Simulation summary

At the hybrid DFT (HSE06) level, Sn3PbCl8 (space group Pm-3m) shows a calculated direct band gap of 3.99 eV, a calculated SOC-corrected band gap of 3.25 eV and a calculated direct gap Eg,dir with spin-orbit coupling included of 3.84 eV.
According to hybrid DFT (HSE06), 6H-perovskite Ru2EuBa3O9 has a calculated direct band gap of 1.21 eV.
According to hybrid DFT (HSE06), NaRbSiS3 (space group P-1) has a calculated direct band gap of 4.25 eV and a calculated SOC-corrected band gap of 4.16 eV.
At the hybrid DFT (HSE06) level, MnCdRb2F6 (space group Fm-3m) shows a calculated direct band gap of 3.82 eV.
According to hybrid DFT (HSE06), GePS (space group Pnna) has a calculated direct band gap of 2.67 eV and a calculated SOC-corrected band gap of 2.49 eV.
According to hybrid DFT (HSE06), double perovskite ReMgSr2O6 has a calculated direct band gap of 1.08 eV.
According to GW (G₀W₀@r2SCAN), rhombohedral La2NiMnO6 (space group R-3) has a calculated direct band gap of 3.22 eV, a calculated SOC-corrected band gap of 2.72 eV, an energy separation between the spin-up and spin-down valence band maxima of 0.05 eV, a CBM splitting between the two spin channels of 0.45 eV, a QP weight at the VBM of 0.71 and a spectral weight of the quasiparticle peak at the CBM of 0.71. In the lab, La2NiMnO6 (P21/c) shows an optical gap of 1.42 eV (assuming direct allowed transitions, at an unstated temperature, from a Tauc plot of absorption, on a polycrystal).
According to hybrid DFT (HSE06), Na2TbAcSe4 (space group P2/m) (remark: 4f levels left out) has a calculated direct band gap of 2.87 eV, a calculated SOC-corrected band gap of 2.68 eV and a calculated direct gap Eg,dir with spin-orbit coupling included of 2.72 eV.
According to hybrid DFT (HSE06), Ba3GeCl2 (space group C2/c) has a calculated direct band gap of 0.27 eV, a calculated SOC-corrected band gap of 0.17 eV and a calculated direct gap Eg,dir with spin-orbit coupling included of 0.26 eV.
At the hybrid DFT (HSE06) level, PuMnTlS3 (space group P2_1/m) shows a calculated direct band gap of 2.39 eV.
According to hybrid DFT (HSE06), C6H4N2O7 (space group P2_1) has a calculated direct band gap of 3.09 eV and a calculated SOC-corrected band gap of 3.09 eV.
At the hybrid DFT (HSE06) level, Li2AgIrCl8 (space group P-1) shows a calculated direct band gap of 0.22 eV.
According to hybrid DFT (HSE06), TiLiRb2Br6 (space group C2/m) has a calculated direct band gap of 2.40 eV.
At the hybrid DFT (HSE06) level, VUI6 (space group C2/m) shows a calculated direct band gap of 2.42 eV.
At the hybrid DFT (HSE06) level, MgRa2PoO6 (space group Fm-3m) shows a calculated direct band gap of 1.79 eV, a calculated SOC-corrected band gap of 1.83 eV and a calculated direct gap Eg,dir with spin-orbit coupling included of 1.83 eV.
At the hybrid DFT (HSE06) level, TcAgCsBr6 (space group P312) shows a calculated direct band gap of 2.21 eV.
At the GW (G₀W₀@r2SCAN) level, cinnabar-type HgSe (space group P3221) shows a calculated direct band gap of 1.57 eV, a QP weight at the VBM of 0.76, a spectral weight of the quasiparticle peak at the CBM of 0.78, a calculated SOC-corrected band gap of 1.47 eV and a calculated direct gap Eg,dir with spin-orbit coupling included of 1.52 eV. Measurements on HgSe (F-43m) find a band gap of 0.0 eV (zero-gap material).
At the hybrid DFT (HSE06) level, U2CsO4F5 (space group Cmcm) shows a calculated direct band gap of 4.98 eV, a calculated SOC-corrected band gap of 4.37 eV and a calculated direct gap Eg,dir with spin-orbit coupling included of 4.37 eV.
According to hybrid DFT (HSE06), La5C2Cl9 (space group P-1) has a calculated direct band gap of 2.43 eV and a calculated SOC-corrected band gap of 2.41 eV.
At the DFT (r2SCAN) level, LiBaGdS3 (space group Cmcm) shows a calculated direct band gap of 2.28 eV.
According to hybrid DFT (HSE06), ordered TlI0.4Br0.6 (space group C2/m) has a calculated direct band gap of 2.59 eV, a calculated SOC-corrected band gap of 2.33 eV and a calculated direct gap Eg,dir with spin-orbit coupling included of 2.33 eV.
According to hybrid DFT (HSE06), HoTlGeBr6 (space group P312) (remark: 4f levels left out) has a calculated direct band gap of 4.19 eV, a calculated SOC-corrected band gap of 3.78 eV and a calculated direct gap Eg,dir with spin-orbit coupling included of 3.95 eV.
According to hybrid DFT (HSE06), CdTmKBr6 (space group P-31c) (remark: 4f levels left out) has a calculated direct band gap of 4.73 eV.
At the hybrid DFT (HSE06) level, Fe2Sr3N4 (space group Pnna) shows a calculated direct band gap of 2.31 eV.